Ag2NbVS4 (space group P-6m2) by DFT (r2SCAN) => V/N 18.4 A^3/atom
K3LaSm2S6 (space group C2/m) by r2SCAN+rVV10 => V/N 27.3 A^3/atom
Ba4 Mg1 Sr4 (space group I4/m) by DFT (r2SCAN) => V/N 57.1 A^3/atom
Au5 Sr1 (space group P6/mmm) by DFT (r2SCAN) => V/N 21.3 A^3/atom; vs observed: volume 21.10 Å³/atom (diffraction)
SrPd2P (space group Pnma) by DFT (r2SCAN) => V/N 18.8 A^3/atom
Ac1 H6 Pd2 Rb1 (space group C2/c) by DFT (r2SCAN) => V/N 17.1 A^3/atom
Ga5 Mg1 Zn4 (space group C2/m) by DFT (r2SCAN) => V/N 17.8 A^3/atom
Pd3 Zn10 (space group Cm) by DFT (r2SCAN) => V/N 14.2 A^3/atom
Ir4 Si1 Zn3 (space group I4/mmm) by DFT (r2SCAN) => V/N 13.3 A^3/atom
H8 Ir1 Li2 Pr1 (space group P3̄m1) by DFT (r2SCAN) => V/N 9.2 A^3/atom
Na2 O6 Pt1 Te1 (space group P3̄1c) by DFT (r2SCAN) => V/N 12.5 A^3/atom
B3 Nb1 Ta1 (space group Cmcm) by DFT (r2SCAN) => V/N 10.0 A^3/atom
BaIr2 (space group P6/mmm) by DFT (r2SCAN) => V/N 25.9 A^3/atom
Fe1 Mg2 O4 (space group Fd3̄m) by r2SCAN+U => V/N 10.4 A^3/atom
Ag1 Br5 Sb1 Tl1 (space group C2/c) by r2SCAN+rVV10 => V/N 32.4 A^3/atom
Al1 Mo1 Si1 (space group P3₂12) by DFT (r2SCAN) => V/N 14.2 A^3/atom
Al1 Mg1 O4 Sc1 (space group Imma) by DFT (r2SCAN) => V/N 10.5 A^3/atom
Bi8 O21 Ti4 (space group C2) by DFT (r2SCAN) => V/N 13.3 A^3/atom
Rb3NaBe2H8 (space group P-3m1) by DFT (r2SCAN) => V/N 15.1 A^3/atom
Cr1 Mn2 O24 P6 V3 (space group P1) by r2SCAN+U => V/N 12.1 A^3/atom
La6Ag5In (space group Cmmm) by DFT (r2SCAN) => V/N 28.3 A^3/atom
Br3 Fe1 Li1 (space group Ama2) by r2SCAN+U+rVV10 => V/N 24.2 A^3/atom
Ce1 F5 K1 (space group Immm) by DFT (r2SCAN) => V/N 22.6 A^3/atom
Li3Pb (space group Fm-3m) by DFT (r2SCAN) => V/N 18.5 A^3/atom; vs observed: volume 18.69 Å³/atom (diffraction)
Sc12C5O (space group C2/m) by DFT (r2SCAN) => V/N 17.4 A^3/atom
NiSbO(PO4)2 (space group Pnma) by r2SCAN+U => V/N 12.9 A^3/atom
Fe1 Ru1 Ti2 (space group Fm3̄m) by DFT (r2SCAN) => V/N 13.6 A^3/atom
Ac1 K3 La2 Se6 (space group C2/m) by r2SCAN+rVV10 => V/N 32.5 A^3/atom
Ti3 Zn4 (space group R3̄) by DFT (r2SCAN) => V/N 15.1 A^3/atom
Er1 La1 S3 (space group P2₁/m) by DFT (r2SCAN) => V/N 23.5 A^3/atom; vs observed: Er1 La1 S3 (Pnma): volume 23.38 Å³/atom (193 K, diffraction)
B2 Ba1 N1 Rh2 (space group I4/mmm) by DFT (r2SCAN) => V/N 13.3 A^3/atom
Mn3CrO6 (space group R-3) by r2SCAN+U => V/N 10.3 A^3/atom